DFT results

With LDA, we obtain for a sheet of BiSbSe3 in R3m (3 layers) (remark: doubtful) an ionization energy of 5.5 eV. With r2SCAN+D4, we obtain for Cu2SO4 in Fddd, orthorhombic an average volume per atom of 12 A^3/atom. Calculations on an As_Se center (site 5 of 5) in Pt4SSe7 in Pm, monoclinic (doped with 14.3% arsenic) with r2SCAN yield an electronic DOS in a window of about ±0.4 eV centered on the Fermi energy of 0.202 states/eV per atom. With PBE, we obtain for CuInTe2 in P3m1 (remark: doubtful) a stiffness matrix element C44 of 12.24 GPa, a Poisson's ratio νH in the Hill approximation of 0.316, a longitudinal acoustic velocity (polycrystalline average) of 3.300 km/s, a transverse acoustic velocity vT in polycrystalline form of 1.711 km/s and a Debye temperature from elastic constants of 181.0 K. When CuInTe2 (I-42d) is measured, the longitudinal speed of sound is 3.52 km/s (at room temperature, by ultrasonic pulse-echo, on a polycrystal), the transverse speed of sound is 1.853 km/s (polycrystal, 295 K, ultrasonic pulse-echo) and the Debye temperature is 195.1 K (low-temperature limit). When CuInTe2 (I-42d) is measured, the Poisson's ratio is 0.313. Calculations on the (001) facet of tetragonal WSi2 (slab thickness = 15.6 Å) with PBEsol yield an average distance from each atom to its closest neighbor of 2.565 Å, a z_max − z_min of the slab's atomic positions of 14.19 Å and a minimum interatomic distance of 2.529 Å. Calculations on Pt8Ge3Si5 in Pm, monoclinic with optB88-vdW yield an electronic DOS in a window of about ±0.4 eV centered on the Fermi energy of 0.271 states/eV per atom. Calculations on the (11-20) facet of SnSi3 in P3m1, trigonal (6.0 Å film with H-terminated surfaces) with MACE-MPA-0 (machine-learned potential) yield an excess energy per unit surface area vs. the bulk and free H2 molecules of 0.076 J/m². Calculations on 2H-TaS2 with LDA yield an average volume per atom of 18 A^3/atom. In the lab, TaS2 (P63/mmc) shows a volume of 19.18 Å³/atom (diffraction). Calculations on a Nb_Ta center in TaSi3C4 in P3m1, trigonal (1/4 substitution) with GFN1-xTB (tight binding) yield an electronic DOS in a window of about ±0.4 eV centered on the Fermi energy of 0.333 states/eV per atom. Calculations on a two-dimensional crystal of 2H-NbS2 (1 layer thick) with PBE+D3(BJ) yield an average distance from each atom to its closest neighbor of 2.471 Å, a vertical height h between the lowest and highest atoms of 3.132 Å and a cell length a of 3.311 Å. Calculations on In substituting for Sn (next to 2 Au and 4 Cu) in AuCu3Sn4 in P2/m (1 in 16) with PBE yield a cell length a of 5.213 Å, a length of lattice vector b of 4.255 Å, a c-axis lattice parameter of 7.368 Å, a ⟨dNN⟩ (dopant site, 6-fold coordination) of 2.800 Å and a change in average atomic volume of -0.170 %. Calculations on the (110) surface of TeSe in P4/mmm (14.3 Å film) with PBEsol (remark: doubtful) yield an electronic DOS in a window of about ±0.2 eV centered on the Fermi energy of 0.661 states/eV per atom. With HSEsol, we obtain for the (110) facet of B1 NaCl (slab thickness = 15.8 Å) an electron affinity of 1.6 eV. In the lab, NaCl (Fm-3m) shows an electron affinity of 0.8 eV (published photoelectric threshold minus luminescence-excitation gap). With r2SCAN, we obtain for the (010) surface of MnP-type PdSi in Pnma (5.2 Å film) an electronic DOS in a window of about ±0.2 eV centered on the Fermi energy of 0.368 states/eV per atom. Calculations on a (001) film of PtNi2 (about 12 Å thick ({110} on the underlying cubic axes), with Pd for the outermost Ni) with r2SCAN yield a net spin moment of 0.6 Bohr magnetons per atom. With PBE, we obtain for the (010) facet of Pt3Se2Te4 in Cm, monoclinic (slab thickness = 6.0 Å) an electron work function of 5.1 eV. Calculations on SnCSi4 in Cm, monoclinic with PET-OMat-S (machine-learned potential) yield an average volume per atom of 20 A^3/atom. Calculations on MgZn7O8 in Amm2, orthorhombic with HSE06 yield a calculated widest band gap in the vicinity of the Fermi level of 2.674 eV and a calculated occupied-unoccupied gap of 2.674 eV. Calculations on a two-dimensional crystal of molybdomenite (PbSeO3) (2-layer) with PBE0@PBE yield an electron affinity of 2.0 eV. Calculations on Li2Mg in I4/mmm with PBE yield a c-axis resistivity scaling figure of merit (ρ0λ) of 10.06 10⁻¹⁶ Ω m². With LDA, we obtain for a two-dimensional crystal of BiSbSeTe2 in R3m, rhombohedral (1 layer thick) (remark: doubtful) an electron affinity of 4.7 eV. Calculations on InAl2GaP4 in Cm with PBE (remark: doubtful) yield an average high-frequency dielectric constant of 9.328 and an orientationally averaged refractive index in the long-wavelength limit of 3.054. With PBEsol, we obtain for a (10-10)-cut slab of MoP (approximately 14 Å thick, with As on the outermost P sites) a calculated E_gap of 0.0 eV. Calculations on a C_i× center in Be in P63/mmc, hexagonal (calculated in a cell of 36 atoms) with PBE yield an electronic DOS in a window of about ±0.4 eV centered on the Fermi energy of 0.139 states/eV per atom.